Computed values

Q: What does HSE06 give for a (11-20)-oriented surface of CsGeSbBr₆ (P312, trigonal) (3.6 Å film)?
A: The calculated band gap Eg is 2.98 eV.

Task: estimate the HSE06 result for the (101) surface of YScAs (P4/nmm) (3.6 Å film).
Answer: calculated band gap Eg 0.00 eV

Q: What does r2SCAN+D3(BJ) give for a (010)-oriented surface of beta-rubidium silanide (13.4 Å film)?
A: The calculated band gap Eg is 2.48 eV.

Task: estimate the r2SCAN result for orthorhombic perovskite neodymium scandate.
Answer: calculated band gap Eg 2.06 eV
Experimentally, NdScO3 (Pnma) has an optical gap of 5.52 eV (extrapolated as a direct edge, at an unstated temperature, by spectroscopic ellipsometry, on a film).

Task: estimate the HSE06 result for a (010) film of Ca2MnO4 (about 14 Å thick (on the ordered crystal's own axes), with Pb for the outermost Ca).
Answer: calculated band gap Eg 2.25 eV

Q: What does HSE06 give for Ga₃As₂Sb (P31m, trigonal)?
A: The calculated band gap Eg is 0.48 eV.

Q: What does WC give for the (110) surface of Ba2LaAu (P4mm) (8.3 Å film)?
A: The calculated band gap Eg is 0.00 eV.

Task: estimate the HSE06 result for the (100) surface of Al2TeSe4 (I4/m) (11.2 Å film).
Answer: calculated band gap Eg 1.81 eV

Q: What does HSE06 give for a (11-20)-oriented surface of CrWCN (P3m1, trigonal) (7.0 Å film)?
A: The calculated band gap Eg is 0.00 eV.

Task: estimate the v2-sregTM result for a (100)-cut slab of YPd₂Si₂ (about 8 Å thick).
Answer: calculated band gap Eg 0.00 eV

Task: estimate the GW (G₀W₀@PBE) result for Cu2HgSiS4 (Pmn21).
Answer: calculated band gap Eg 1.15 eV

Task: estimate the r2SCAN+SOC result for TaSnSe₂ (P-6m2, hexagonal).
Answer: calculated band gap Eg 0.00 eV

Task: estimate the LAK result for a (110)-oriented surface of ordered Si₀.₅Sn₀.₅ (Pnnm, orthorhombic) (9.8 Å film, hydrogen-capped).
Answer: calculated band gap Eg 1.55 eV

Task: estimate the HSE06 result for the (10-10) surface of Sc3GaO (P63/mmc) (15.8 Å film).
Answer: calculated band gap Eg 0.00 eV

Task: estimate the DSH result for BeZnS₂ (Cm, monoclinic).
Answer: calculated band gap Eg 4.37 eV

Q: What does PBEsol+DMFT give for a (100)-oriented surface of Ti₃In (I4/mmm, tetragonal) (4.0 Å film)?
A: The calculated band gap Eg is 0.00 eV.

Task: estimate the rMS-RPBEl result for a (11-20)-oriented surface of HfTaSi₂C₄ (P3m1, trigonal) (6.5 Å film).
Answer: calculated band gap Eg 0.69 eV

Q: What does HSE12s give for a (100) film of Zr2ZnAl (about 11 Å thick ({110} on the underlying tetragonal axes))?
A: The calculated band gap Eg is 0.00 eV.

Task: estimate the rVV10 result for SnGeSSe3 (P21/m) (remark: doubtful: it relaxed to a cell whose proportions differ from the given one's by over 8%).
Answer: calculated band gap Eg 0.00 eV

Q: What does r2SCAN give for a (100)-oriented surface of CoMnS₃ (P2₁/m, monoclinic) (11.3 Å film)?
A: The calculated band gap Eg is 0.00 eV.

Task: estimate the HSE06 result for Hf₂Te₃ (R-3, rhombohedral).
Answer: calculated band gap Eg 0.00 eV

Q: What does HSE06 give for RhCo₃ (Pm-3m, cubic)?
A: The calculated band gap Eg is 0.00 eV.

Q: What does HSE06 give for cubic triniobium tin?
A: The calculated band gap Eg is 0.00 eV.
In the lab, Nb3Sn (Pm-3n) shows a band gap of 0 eV (A15, a metal, no gap).

Q: What does r2SCAN+rVV10 give for a (110)-oriented surface of L10 VRh (3.8 Å film)?
A: The calculated band gap Eg is 0.00 eV.